DFT results

PBE gives orthorhombic Si₂VZr (Cmmm, #65) a ρ of 5.324 g/cm3, an average nearest-neighbor distance of 2.557 angstrom, a cell parameter a of 3.660 angstrom, a unit cell dimension b of 4.509 angstrom, a lattice parameter c of 7.498 angstrom and an average distance from the Zr site to its 12 nearest neighbors of 2.904 angstrom.
r2SCAN gives monoclinic Cd₂SeTe (Cm, #8) a ρ of 6.918 g/cm3, an average nearest-neighbor distance of 2.843 angstrom, a cell parameter a of 13.89 angstrom, a unit cell dimension b of 4.162 angstrom, a lattice parameter c of 11.84 angstrom and a conventional-cell β of 114.8 °.
In the lab, Ni2In (P63/mmc) shows a = 4.18, c = 5.15 Å (NiAs type, composition may deviate from nominal). r2SCAN predicts that hexagonal Ni2In (P63/mmc) has a ρ of 9.418 g/cm3, an average nearest-neighbor distance of 2.508 angstrom, a cell parameter a of 4.268 angstrom, a lattice parameter c of 5.191 angstrom and an avg. 1NN shell distance (Ni site) of 2.716 angstrom.
PBE+D3(BJ) predicts that hexagonal NbSe₄W (P6̄m2, #187) has a ρ of 8.011 g/cm3, an average nearest-neighbor distance of 2.564 angstrom, a cell parameter a of 3.348 angstrom, a lattice parameter c of 12.65 angstrom and an average distance from the Nb site to its 6 nearest neighbors of 2.580 angstrom.
When ScAlO3 (perovskite, Pnma) is measured, the density is 4.28 g/cm³. PBEsol gives rhombohedral scandium orthoaluminate (R32, #155) a ρ of 3.987 g/cm3, an average nearest-neighbor distance of 1.952 angstrom, a cell parameter a of 5.056 angstrom, a lattice parameter c of 13.54 angstrom and an average distance from the Al site to its 6 nearest neighbors of 1.949 angstrom.
r2SCAN+D3(BJ) gives trigonal SSe₂TeW₂ (P3m1, #156) (P3m1 atomic arrangement with 5% mixed pairs) a ρ of 9.063 g/cm3, an average nearest-neighbor distance of 2.526 angstrom, a cell parameter a of 3.320 angstrom and a lattice parameter c of 26.31 angstrom.
PBEsol predicts that SnAl2HfO6 (R3) has a ρ of 7.010 g/cm3, an average nearest-neighbor distance of 1.962 angstrom, a cell parameter a of 5.228 angstrom, a lattice parameter c of 13.42 angstrom and an average distance from the Hf site to its 6 nearest neighbors of 2.106 angstrom.
PBE predicts that monoclinic NbPdYZn (Pm, #6) has a ρ of 7.680 g/cm3, an average nearest-neighbor distance of 2.766 angstrom, a cell parameter a of 3.190 angstrom, a unit cell dimension b of 4.537 angstrom, a lattice parameter c of 5.417 angstrom and a conventional-cell β of 102.8 °.
LDA predicts that orthorhombic O₆Si₂Ti (C222, #21) (C222 atomic arrangement with 33% mixed pairs) has a ρ of 2.413 g/cm3, an average nearest-neighbor distance of 1.652 angstrom, a cell parameter a of 5.218 angstrom, a unit cell dimension b of 9.017 angstrom and a lattice parameter c of 11.70 angstrom.
Measurements on In2Se3 (R-3m) find a = 4.025, c = 28.762 Å (α (rhombohedral, R)). Measurements on In2Se3 (hexagonal) find a density of 5.8 g/cm³ (298 K). PBE+D3(BJ) predicts that β-In2Se3 (R-3m) has a ρ of 6.256 g/cm3, an average nearest-neighbor distance of 2.716 angstrom, a cell parameter a of 3.971 angstrom, a lattice parameter c of 27.21 angstrom and an average distance from the In site to its 6 nearest neighbors of 2.801 angstrom.
LDA predicts that trigonal GaInSb₂ (P3m1, #156) has a ρ of 5.805 g/cm3, an average nearest-neighbor distance of 2.685 angstrom, a cell parameter a of 4.412 angstrom, a lattice parameter c of 14.53 angstrom and an average distance from the Sb site to its 4 nearest neighbors of 2.711 angstrom.
LDA gives rhombohedral Al₂GaInS₆ (R3, #146) a ρ of 3.967 g/cm3, an average nearest-neighbor distance of 2.384 angstrom, a cell parameter a of 6.145 angstrom, a lattice parameter c of 16.55 angstrom and an avg. 1NN shell distance (S site) of 2.430 angstrom.
PBEsol predicts that rhombohedral NiPt (R3̄m, #166) has a ρ of 16.18 g/cm3, an average nearest-neighbor distance of 2.606 angstrom, a cell parameter a of 2.678 angstrom, a lattice parameter c of 12.58 angstrom and an average distance from the Ni site to its 12 nearest neighbors of 2.642 angstrom.
PBEsol gives In2Te5 (I4/m) a ρ of 6.232 g/cm3, an average nearest-neighbor distance of 2.855 angstrom, a cell parameter a of 7.966 angstrom, a lattice parameter c of 7.287 angstrom and an average distance from the In site to its 4 nearest neighbors of 2.828 angstrom.
In experiments on In3Sc (Pm-3m), a = 4.477 Å (Cu3Au type). PBE predicts that AuCu3-type In₃Sc has a ρ of 6.990 g/cm3, an average nearest-neighbor distance of 3.198 angstrom, a cell parameter a of 4.523 angstrom and an average distance from the In site to its 12 nearest neighbors of 3.198 angstrom.
PBE gives KBiZr2O6 (Pmm2) a ρ of 5.906 g/cm3, an average nearest-neighbor distance of 2.154 angstrom, a cell parameter a of 4.141 angstrom, a unit cell dimension b of 8.408 angstrom, a lattice parameter c of 4.251 angstrom and an average distance from the Bi site to its 8 nearest neighbors of 2.656 angstrom.
PBEsol predicts that monoclinic HfO₄Zr (P2₁/m, #11) has a ρ of 8.036 g/cm3, an average nearest-neighbor distance of 2.063 angstrom, a cell parameter a of 5.783 angstrom, a unit cell dimension b of 3.445 angstrom, a lattice parameter c of 7.355 angstrom and a conventional-cell β of 109.7 °.
In experiments on MgSiO3 (R-3), the density is 3.81 g/cm³ (ilmenite) and a = 4.736, c = 13.55 Å (akimotoite (ilmenite type), 298 K). LDA predicts that akimotoite (magnesium metasilicate) has a ρ of 3.893 g/cm3, an average nearest-neighbor distance of 1.800 angstrom, a cell parameter a of 4.701 angstrom, a lattice parameter c of 13.43 angstrom and an average distance from the Si site to its 6 nearest neighbors of 1.787 angstrom.
PBEsol predicts that CdCrSSe (R3m) has a ρ of 6.130 g/cm3, an average nearest-neighbor distance of 2.563 angstrom, a cell parameter a of 3.650 angstrom, a lattice parameter c of 19.40 angstrom and an average distance from the Cr site to its 6 nearest neighbors of 2.508 angstrom.
rev-vdW-DF2 gives hexagonal AsB₂N (P6̄m2, #187) a ρ of 3.383 g/cm3, an average nearest-neighbor distance of 1.766 angstrom, a cell parameter a of 3.059 angstrom and an average distance from the As site to its 3 nearest neighbors of 1.766 angstrom.
PBE+D3(BJ) predicts that monoclinic Se₂Te₆VW₃ (Pm, #6) has a ρ of 9.105 g/cm3, an average nearest-neighbor distance of 2.630 angstrom, a cell parameter a of 6.270 angstrom, a unit cell dimension b of 3.412 angstrom, a lattice parameter c of 13.01 angstrom and a conventional-cell β of 90.22 °.
r2SCAN predicts that orthorhombic HfNbSi₄Ti₂ (Pmmm, #47) has a ρ of 6.398 g/cm3, an average nearest-neighbor distance of 2.620 angstrom, a cell parameter a of 3.656 angstrom, a unit cell dimension b of 4.497 angstrom, a lattice parameter c of 7.567 angstrom and an average distance from the Nb site to its 12 nearest neighbors of 2.808 angstrom.
r2SCAN predicts that tetragonal Cd₃Zr (I4/mmm, #139) has a ρ of 8.439 g/cm3, an average nearest-neighbor distance of 3.032 angstrom, a cell parameter a of 4.500 angstrom, a lattice parameter c of 16.65 angstrom and an average distance from the Cd site to its 12 nearest neighbors of 3.105 angstrom.
Experiment gives CaGe (Cmcm) a = 4.57, b = 10.832, c = 3.998 Å (single crystal, 200 K, single-crystal X-ray diffraction, on the paper's own axes). PBEsol predicts that orthorhombic CaGe (Cmcm, #63) has a ρ of 3.893 g/cm3, an average nearest-neighbor distance of 2.823 angstrom, a cell parameter a of 4.493 angstrom, a unit cell dimension b of 10.76 angstrom, a lattice parameter c of 3.979 angstrom and an average distance from the Ge site to its 2 nearest neighbors of 2.573 angstrom.
r2SCAN gives tetragonal Bi₂GaIn (P4/mmm, #123) a ρ of 9.104 g/cm3, an average nearest-neighbor distance of 3.263 angstrom, a cell parameter a of 3.937 angstrom, a lattice parameter c of 7.089 angstrom and an average distance from the Bi site to its 9 nearest neighbors of 3.297 angstrom.
PBEsol predicts that Pt2Ni2GeSi (Cm) has a ρ of 11.96 g/cm3, an average nearest-neighbor distance of 2.364 angstrom, a cell parameter a of 7.049 angstrom, a unit cell dimension b of 3.892 angstrom, a lattice parameter c of 12.32 angstrom and a conventional-cell β of 92.13 °.
PBEsol gives monoclinic N₃Sc₂Y (C2/m, #12) a ρ of 4.982 g/cm3, an average nearest-neighbor distance of 2.258 angstrom, a cell parameter a of 16.93 angstrom, a unit cell dimension b of 3.260 angstrom, a lattice parameter c of 5.660 angstrom and a conventional-cell β of 109.5 °.
In the lab, Ce3Sn (Pm-3m) shows a = 4.927 Å (diffraction). PBEsol predicts that cubic Ce₃Sn (Pm3̄m, #221) has a ρ of 8.720 g/cm3, an average nearest-neighbor distance of 3.311 angstrom, a cell parameter a of 4.682 angstrom and an average distance from the Sn site to its 12 nearest neighbors of 3.311 angstrom.
LDA predicts that rhombohedral O₉Sr₃Te₂ (R3̄c, #167) has a ρ of 6.070 g/cm3, an average nearest-neighbor distance of 2.075 angstrom, a cell parameter a of 9.669 angstrom, a lattice parameter c of 13.42 angstrom and an average distance from the Te site to its 3 nearest neighbors of 1.865 angstrom.
rev-vdW-DF2 gives hexagonal Se₂SnZn (P6̄m2, #187) a ρ of 4.635 g/cm3, an average nearest-neighbor distance of 2.576 angstrom, a cell parameter a of 4.003 angstrom, a lattice parameter c of 17.66 angstrom and an avg. 1NN shell distance (Se site) of 2.605 angstrom.
PBEsol gives monoclinic S₆SnZn₄ (Cc, #9) a ρ of 4.063 g/cm3, an average nearest-neighbor distance of 2.356 angstrom, a cell parameter a of 11.86 angstrom, a unit cell dimension b of 7.003 angstrom, a lattice parameter c of 11.84 angstrom and a conventional-cell β of 107.8 °.
PBEsol gives Mg5S4Se (I-4m2) a ρ of 2.352 g/cm3, an average nearest-neighbor distance of 2.461 angstrom, a cell parameter a of 4.039 angstrom, a lattice parameter c of 28.46 angstrom and an average distance from the Mg site to its 4 nearest neighbors of 2.471 angstrom.